Simulation summary

Q: What does PET-OMat-S (machine-learned potential) give for HfZrTiN3 in P63mc?
A: The bulk modulus is 235 GPa.

Task: estimate the SCAN result for Zr5CN4 in P-6m2.
Answer: density of states within about 0.2 eV of the Fermi level 0.583 states/eV per atom

Q: What does optB88-vdW give for SbGaSSe2 in R3m, #160?
A: The calculated band gap is 0.63 eV.

Q: What does DFT-LDA give for K4Na2AsBi in P-6m2, #187?
A: The formation energy is -0.44 eV per atom.

Q: What does HSE06+BSE give for CaOBr in C2/m, #12?
A: The binding energy of the lowest direct exciton is 2.771 eV.

Q: What does GGA-PBEsol give for barium selenite in P21/m, #11 (remark: without LO-TO splitting)?
A: The highest zone-center phonon is 781 cm⁻¹.

Q: What does r2SCAN+rVV10 give for CoSc3 in P63/mmc, #194?
A: The density of states within about 0.2 eV of the Fermi level is 1.426 states/eV per atom.

Q: What does r2SCAN meta-GGA give for Ni4CoFeTa2 in Cmmm, #65?
A: The calculated band gap is 0.00 eV.

Q: What does SevenNet-l3i5 (machine-learned potential) give for CuRu2Hf3 in P4/mmm, #123?
A: The bulk modulus is 161 GPa.

Task: estimate the GGA-PBEsol result for NbAlCaSrO6 in F-43m, #216.
Answer: bulk modulus 182 GPa

Task: estimate the PET-OMAD-S (machine-learned potential) result for LaScP in I4/mmm.
Answer: lowest optical phonon at the zone centre (negative if imaginary) 107.9 cm⁻¹

Q: What does MACE-MPA-0 (machine-learned potential) give for ordered Sr2Sb0.5As0.5 in Cmcm, #63?
A: The volume is 35.7 Å³ per atom.

As measured, FeBaO3 (R3m) has a volume of 13.08 Å³/atom (293 K, diffraction).
Q: What does DFT-LDA give for cubic FeBaO3 in Pm-3m, #221?
A: The volume is 11.4 Å³ per atom.

Task: estimate the r2SCAN meta-GGA result for Al4N3P in P-43m, #215 (P = 12 GPa).
Answer: lattice constant a 4.551 Å, density 3.188 g/cm³, mean distance to the nearest neighbour 1.947 Å, shortest distance from Al to its first shell of neighbours 1.917 Å, longest distance from Al to its first shell of neighbours 2.154 Å and change in volume -6.276 %

Q: What does HSE06 hybrid DFT give for ZnNiSi in Imma, #74?
A: The formation energy is -0.15 eV per atom.

Q: What does CAM-B3LYP+SOC give for Cd2GeSe4 in I-42m (+0.8% biaxial strain in the (001) plane)?
A: The calculated band gap is 4.61 eV.

Experimentally, unstrained AlAu2 (phase not stated) has a band gap of 0 eV (metallic, no gap).
Task: estimate the HSE06 hybrid DFT result for MoSi2-type AlAu2 in I4/mmm, #139 (under uniaxial strain of -0.8% in the [110] direction).
Answer: calculated band gap 0.00 eV

Q: What does GGA-PBEsol give for SnIn2SrO6 in R3, #146?
A: The volume is 13.6 Å³ per atom.

Q: What does r2SCAN+D3(BJ) give for ThCu2Br6 in P-31m, #162?
A: The lowest optical phonon at the zone centre (negative if imaginary) is -35.34 cm⁻¹.

Q: What does HISS give for molybdenum mononitride in P-62m, #189?
A: The density of states within about 0.2 eV of the Fermi level is 0.581 states/eV per atom.

Task: estimate the r2SCAN meta-GGA result for AuAlTe2 in I-42d.
Answer: density 6.627 g/cm³, mean distance to the nearest neighbour 2.668 Å, lattice constant a 6.264 Å, lattice constant c 12.24 Å and mean distance from the Au site to its 4 nearest neighbours 2.742 Å

Q: What does r2SCAN meta-GGA give for Ag2CdSnSeSTe2 in Cm?
A: The mean distance from the Ag site to its 4 nearest neighbours is 2.694 Å.

Q: What does HSE06 hybrid DFT give for Ru3ZrSi2 in P6/mmm, #191?
A: The volume is 15.0 Å³ per atom.

Task: estimate the rev-vdW-DF2 result for Sr2Ca4TeS5 in C2.
Answer: calculated band gap 2.19 eV

Q: What does SevenNet-0 (machine-learned potential) give for Ta2SiC in P63/mmc (remark: without LO-TO splitting)?
A: The highest zone-center phonon is 567 cm⁻¹.

In the lab, unstrained NaCl (Fm-3m) shows a band gap of 8.97 eV.
Q: What does r2SCAN+rVV10 give for common salt in Cmcm, #63 (keeping the InCl lattice)?
A: The calculated band gap is 4.61 eV.

Task: estimate the PET-MAD-S 1.6 (machine-learned potential) result for chalcopyrite magnesium silicon arsenide in I-42d, #122.
Answer: volume 23.5 Å³ per atom

Q: What does HSE06 hybrid DFT give for ZrSi4C2Ge3 in Imm2, #44?
A: The volume is 16.9 Å³ per atom.

Q: What does GGA-PBEsol give for SnZnCu2SeTe3 in Cm, #8 ((001) plane strained biaxially by +3%, remaining dimensions unchanged) (remark: without LO-TO splitting)?
A: The highest zone-center phonon is 183 cm⁻¹.

Q: What does HSE06 hybrid DFT give for Ga7P2As3Sb2 in R3m, #160?
A: The calculated smallest direct gap is 0.343 eV and the hole mass (harmonic mean over directions) is 0.157 m_e.

Q: What does r2SCAN meta-GGA give for La2CuSi in Pmmm?
A: The density is 6.143 g/cm³, the mean distance to the nearest neighbour is 3.182 Å, the lattice constant a is 3.503 Å, the lattice constant b is 3.905 Å, the lattice constant c is 7.302 Å and the mean distance from the Cu site to its 14 nearest neighbours is 3.421 Å.

Q: What does vdW-DF-cx give for Pb5SnSi2 in I-4, #82?
A: The formation energy is 0.39 eV per atom.